DFT results

When NiCu2Zn (P4/mmm) is measured, the volume is 12.01 Å³/atom (diffraction). With PBEsol, at 300 K with vibrations, we obtain for NiCu2Zn (space group P4/mmm) a mean atomic volume at T = 300 K from the PBEsol functional with lattice vibrations of 11.55 Å^3/atom.
Calculations on VMnGa5 (space group Cmmm) with PBEsol, at 300 K with vibrations yield a mean atomic volume at T = 300 K from the PBEsol functional with lattice vibrations of 14.72 Å^3/atom.
Measurements on LaNbO4 (C2/c) find a volume of 13.85 Å³/atom (diffraction). Calculations on fergusonite lanthanum niobate (space group C2/c) with PBEsol, at 300 K with vibrations yield a mean atomic volume at T = 300 K from the PBEsol functional with lattice vibrations of 13.77 Å^3/atom.
With PBEsol, at 300 K with vibrations, we obtain for Zr6Ru7Al16 (space group Fm-3m) a mean atomic volume at T = 300 K from the PBEsol functional with lattice vibrations of 15.99 Å^3/atom.
In the lab, Mg2Si (Fm-3m) shows a volume of 21.22 Å³/atom (diffraction). With PBEsol, at 300 K with vibrations, we obtain for beta-magnesium silicide a mean atomic volume at T = 300 K from the PBEsol functional with lattice vibrations of 21.43 Å^3/atom.
As measured, UMoC2 (Pnma) has a volume of 12.54 Å³/atom (diffraction). Calculations on UMoC2 (space group Pnma) with PBEsol, at 300 K with vibrations yield a mean atomic volume at T = 300 K from the PBEsol functional with lattice vibrations of 12.26 Å^3/atom.
Calculations on Mo3Ir (space group Pm-3n) with PBEsol, at 300 K with vibrations yield a mean atomic volume at T = 300 K from the PBEsol functional with lattice vibrations of 15.18 Å^3/atom.
Experiment gives Ga2O3 (C2/m) a volume of 10.44 Å³/atom (273 K, diffraction). With PBEsol, at 300 K with vibrations, we obtain for beta-Ga2O3 (space group C2/m) a mean atomic volume at T = 300 K from the PBEsol functional with lattice vibrations of 10.66 Å^3/atom.
Calculations on La2NiTiO6 (space group P21/c) with PBEsol, at 300 K with vibrations yield a mean atomic volume at T = 300 K from the PBEsol functional with lattice vibrations of 11.95 Å^3/atom.
With PBEsol, at 300 K with vibrations, we obtain for ε-iron monosilicide (space group P213) a mean atomic volume at T = 300 K from the PBEsol functional with lattice vibrations of 10.77 Å^3/atom.